Calculated properties

Hf2CN [Pm] was studied in MS2, where its mean density of states in a window of roughly ±0.4 eV centred on E_F equals 0.215 states/eV per atom.

Within SevenNet-l3i5 (machine-learned potential), BaCoNiAs2 [I-4m2] (remark: without LO-TO splitting) is found to have a highest-frequency Γ mode without LO–TO splitting of 221 1/cm.

A (11-20) film of CdHgTe2 (about 9 Å thick ({110} on the underlying cubic axes), with Se for the outermost Te) was studied in DFT-HSE06, where its computed band gap equals 1.42 eV.

A neutral interstitial H atom in TiB [Pnma] (32-atom cell, B-rich) was studied in DFT-PBEsol, where its energy of formation equals -0.51 eV.

Within optB88-vdW, ZrSnSe4 [P2/m] is found to have a bulk modulus of 32 GPa.

Within DFT-PBE, a (110)-oriented B2 RuSi surface (12.3 Å film) is found to have a mean density of states in a window of roughly ±0.2 eV centred on E_F of 0.295 states/eV per atom.

Within DFT-PBEsol, a neutral vacant Sr site (site 2 of 2) in Sr3CuFe2O6 [P4/mmm] (48-atom cell, from the pure elements) is found to have an energy of formation of 5.68 eV.

Within DFT-PBE, TaW [Cmmm] (remark: doubtful: it includes the strain energy of another functional's geometry) is found to have a formation enthalpy of -0.05 eV/atom.

Within DFT (LDA), a Br atom occupying a Se lattice site (site 5 of 5) in ordered NbS0.75Se1.25 [P3m1] (1 in 15) (remark: doubtful) is found to have a mean density of states in a window of roughly ±0.4 eV centred on E_F of 0.686 states/eV per atom.

MgZnSiO4 [Imma] was studied in MACE-MPA-0 (machine-learned potential), where its bulk modulus equals 168 GPa.

Within DFT-PBE, Al3Ga3As4Sb2 [Cm] is found to have a theoretical density of 4.483 g/cm3, a ⟨d_NN⟩ of 2.518 Å, an a-axis lattice constant of 7.231 Å, a lattice parameter b of 12.52 Å, a unit-cell edge length c of 7.231 Å and an angle between the a and c axes of the conventional cell of 109.5 °.

Within PET-OMat-S+D3(BJ) (machine-learned potential), Sb2S3 [C2/m] is found to have a volume per atom of 23.9 Å³/atom. In experiments on Sb2S3 (Pnma), the volume is 24.36 Å³/atom (diffraction).